Simulation summary

trigonal Ga₂PSb [P3m1, trigonal] (ordered P3m1 structure with 12% unlike-atom pairs) was studied in SevenNet-0 (machine-learned potential), where its volume per atom equals 25 A^3/atom.

Within DFT (r2SCAN), tetragonal BaLi₄GeSi₂ [P4/mmm, tetragonal] is found to have a volume per atom of 22 A^3/atom.

Within WC, Sr2Zn4GeSi3 [P-4m2] (-1% biaxial strain in the (001) plane) is found to have a volume per atom of 19 A^3/atom.

Within DFT (PBEsol), rhombohedral In₂Ga₃As₂Sb₃ [R3m, rhombohedral] is found to have a volume per atom of 28 A^3/atom.

monoclinic Pb₃Sn₃Se₄Te₂ [C2/m, monoclinic] was studied in DFT (r2SCAN), where its volume per atom equals 30 A^3/atom.

Within HSE06+D3, In3Ga5Se5S3 [P3m1] (at 1 GPa) is found to have a volume per atom of 25 A^3/atom.

Within OFR2, SrZrN2 [I-42d] is found to have a volume per atom of 18 A^3/atom.

TiB2 [R-3m] was studied in DFT (PBEsol), where its volume per atom equals 9 A^3/atom. In experiments on TiB2 (P6/mmm), the volume is 8.55 Å³/atom (diffraction).

trigonal Cs₃ClBr₂ [P3̄m1, trigonal] was studied in MACE-MPA-0+D3(BJ) (machine-learned potential), where its volume per atom equals 45 A^3/atom.

Within HSE12s, monoclinic Hf₂NiSi₂ [C2/m, monoclinic] ((001) biaxial strain, ε = +1.2%) is found to have a volume per atom of 16 A^3/atom.

AgCuIn2S4 [P1] was studied in DFT (r2SCAN), where its volume per atom equals 23 A^3/atom.

Within hybrid DFT (HSE06), orthorhombic Ga₄AlAs₂Sb₃ [Imm2, orthorhombic] ((100) biaxial strain, ε = -2%) is found to have a volume per atom of 26 A^3/atom.

triclinic C₄H₁₆B₅NO₁₁ [P1, triclinic] ((001) biaxial strain, ε = -0.75%) was studied in r2SCAN+rVV10 (remark: doubtful: the cell isn't fully relaxed), where its volume per atom equals 9 A^3/atom. As measured, unstrained C4H16B5NO11 (P1) has a volume of 9.50 Å³/atom (120 K, diffraction).

Within SevenNet-l3i5 (machine-learned potential), monoclinic NiV₂Ge₂ [C2/m, monoclinic] is found to have a volume per atom of 14 A^3/atom.

rhombohedral Y₂ScFe₉ [R3̄m, rhombohedral] was studied in SevenNet-0 (machine-learned potential), where its volume per atom equals 15 A^3/atom.

cubic PaRu₂In [Fm3̄m, cubic] ((001) biaxial strain, ε = -0.8%) was studied in PET-MAD-S 1.6 (machine-learned potential), where its volume per atom equals 18 A^3/atom.

CdZn5 [P-62m] was studied in PET-OMat-S (machine-learned potential), where its volume per atom equals 16 A^3/atom.

Within DFT (PBEsol), cubic Cs₂KYBr₆ [Fm3̄m, cubic] ((001) biaxial strain, ε = +3.6%) is found to have a volume per atom of 42 A^3/atom.

Within MACE-MPA-0 (machine-learned potential), tetragonal MgLa₂CoC [P4/mmm, tetragonal] is found to have a volume per atom of 22 A^3/atom.

rhombohedral zinc aluminum selenide [R3̄m, rhombohedral] was studied in rev-vdW-DF2, where its volume per atom equals 24 A^3/atom. Measurements on ZnAl2Se4 (I-4) find a volume of 23.58 Å³/atom (diffraction).

Within DFT (PBEsol), rhombohedral Ti₃NiS₆ [R3̄, rhombohedral] ((0001) biaxial strain, ε = +0.8%) is found to have a volume per atom of 16 A^3/atom. As measured, unstrained Ti3NiS6 (R-3) has a volume of 16.95 Å³/atom (diffraction).

Within vdW-DF-C09, RbAuF6 [R-3] is found to have a volume per atom of 15 A^3/atom.

Within DFT (PBEsol), Pt2Ni3Pb4 [P3m1] (-2.25% biaxial strain in the (0001) plane) is found to have a volume per atom of 18 A^3/atom.

monoclinic BaSeP₂O₈ [C2/m, monoclinic] was studied in DFT (PBEsol), where its volume per atom equals 14 A^3/atom.

tetragonal BeCo₂Si [P4/mmm, tetragonal] was studied in r2SCAN+rVV10, where its volume per atom equals 9 A^3/atom.

trigonal BaMgAg₂V₂O₈ [P3̄, trigonal] (-0.8% uniaxial strain parallel to [0001]) was studied in hybrid DFT (HSE06), where its volume per atom equals 14 A^3/atom.

Within DFT (PBEsol), monoclinic Ba₂GaSnAs [P2₁/m, monoclinic] is found to have a volume per atom of 34 A^3/atom.

Within DFT (PBEsol), tetragonal Mn₂Au₁₀AlIn [I4/mmm, tetragonal] (ferromagnetic) is found to have a volume per atom of 18 A^3/atom.

Within PET-OMat-S (machine-learned potential), orthorhombic CuCo₃Ni₂ [Amm2, orthorhombic] is found to have a volume per atom of 11 A^3/atom.

rhombohedral WHf₃S₄Se₄ [R3m, rhombohedral] was studied in DFT (PBEsol), where its volume per atom equals 22 A^3/atom.

Within DFT (r2SCAN), tetragonal Ti₁₀FeCo [I4/mmm, tetragonal] is found to have a volume per atom of 16 A^3/atom.

Within DFT (r2SCAN), tetragonal HgGaSe₂ [I4/mcm, tetragonal] (at 8 GPa) is found to have a volume per atom of 21 A^3/atom.